{"formula": "GeLi3", "sg": "#225", "xc": "PET-MAD-S 1.6 (machine-learned potential)", "bulk modulus K [GPa]": 33}
{"formula": "GePd2Si", "sg": "#123", "xc": "AM05", "density of states N(E) averaged over approximately EF ± 0.2 eV [states/eV per atom]": 0.429, "average band velocity magnitude at EF [10⁵ m/s]": 6.994}
{"formula": "ζ′-Au5Sn", "case": "biaxially strained by +1.6% in the (10-10) plane", "xc": "PBEsol", "density of states N(E) averaged over approximately EF ± 0.2 eV [states/eV per atom]": 0.266, "average in-plane stress (tensile positive) [GPa]": 2.148}
{"formula": "PtSiTi", "sg": "#216", "case": "(001) in-plane biaxial strain of -2.4%, no out-of-plane cell relaxation", "xc": "GW (G0W0 from PBEsol)", "computed Eg [eV]": 1.3}
{"formula": "Cs2I6Pt", "sg": "#225", "expt.": "band gap 1.3 eV (powder, experimental gap)", "xc": "HSE06", "computed Eg [eV]": 1.4}
{"formula": "Br4KSc", "sg": "#65", "case": "under +4.5% shear between [001] and [100]", "xc": "PBE", "remark": "doubtful", "me* [m0]": 1.81}
{"formula": "MgCu2-type HfMo2", "case": "+1% strain along [110], no Poisson relaxation", "expt.": "unstrained HfMo2 (Laves): band gap 0 eV (a metal, no gap)", "xc": "revPBE", "computed Eg [eV]": 0.0}
{"formula": "PdCdInZn", "sg": "P4mm", "xc": "PBEsol", "crystal density [g cm⁻³]": 9.455, "average nearest-neighbour interatomic distance [Å]": 2.815, "cell length a [Å]": 3.492, "cell parameter along the c axis [Å]": 5.745, "average of the 10 shortest interatomic distances from the Pd site [Å]": 2.851}
{"formula": "β-Ge3N4", "sg": "#176", "expt.": "Ge3N4 (phase not stated): static permittivity 6.5 (film)", "xc": "PBEsol", "low-frequency dielectric constant": 10}
{"formula": "SiCO4", "sg": "Cmmm", "xc": "HSE06@PBE", "computed Eg [eV]": 4.3}
{"formula": "CdF4Zn", "case": "sheet, uniaxially strained by +3.6% along a shortest lattice vector", "xc": "PBEsol", "strain energy [meV/atom]": 4.495, "2D uniaxial stress σ (positive in tension) [N/m]": 1.355}
{"formula": "Al8MoTi3", "sg": "#44", "xc": "MACE-MPA-0 (machine-learned potential)", "remark": "without LO-TO splitting", "highest Γ-point phonon frequency [cm^-1]": 352}
{"formula": "Bi2S3", "case": "sheet, in-plane strain: +3.6%, biaxial", "xc": "PBE", "computed Eg [eV]": 0.8}
{"formula": "Cr2Li3MnO6", "sg": "#2", "xc": "PBE+U", "cell length a [Å]": 2.980, "b [Å]": 6.000, "cell parameter along the c axis [Å]": 6.605}
{"formula": "HfSe2Te2Zr", "case": "sheet, in-plane strain: -1.5%, biaxial", "xc": "PBE", "remark": "doubtful", "work function [eV]": 4.7}
{"formula": "Ti8C5", "sg": "R-3m", "case": "+1% biaxial strain in the (0001) plane", "xc": "PBEsol", "density of states N(E) averaged over approximately EF ± 0.4 eV [states/eV per atom]": 0.492, "strain energy [meV/atom]": 3.175, "average in-plane stress (tensile positive) [GPa]": 4.141}